DFT results

zinc-blende InAs (space group F-43m) by HSEsol => formation energy per atom -0.34 eV/atom [measured: formation enthalpy = -58.6 kJ/mol (298 K)]
pyrite-type OsS2 (space group Pa-3) by vdW-DF2 => V/N 16.7 Å³ per atom [measured: volume = 14.79 Å³/atom (diffraction)]
chalcopyrite CdGeAs2 by MS2 => unit-cell edge length a 5.937 Å, lattice constant c 11.236 Å [measured: a = 5.942 Å (chalcopyrite, X-ray diffraction)]
tetragonal BiOBr (space group P4/nmm) by vdW-DF3-opt2 (remark: without LO-TO splitting) => maximum zone-center phonon frequency (no LO-TO splitting) 449 1/cm
CuHg(SeO3)2 (space group P2_1/c) by vdW-DF-cx => calculated VBM–CBM gap 0.83 eV
Ag2In2GeSe6 (space group Cc) by HSE06 hybrid DFT => V/N 27.4 Å³ per atom [measured: volume = 25.76 Å³/atom (diffraction)]
CsTmZnTe3 (space group Cmcm) by BEEF-vdW => formation energy per atom -1.10 eV/atom
stage-1 RbC8 by r²SCAN+D4 => longitudinal elastic wave velocity 9.01 km s⁻¹, transverse sound velocity 5.42 km s⁻¹, ΘD 360 K [measured: Debye temperature = 361.9 K (calorimetric, low-temperature calorimetry)]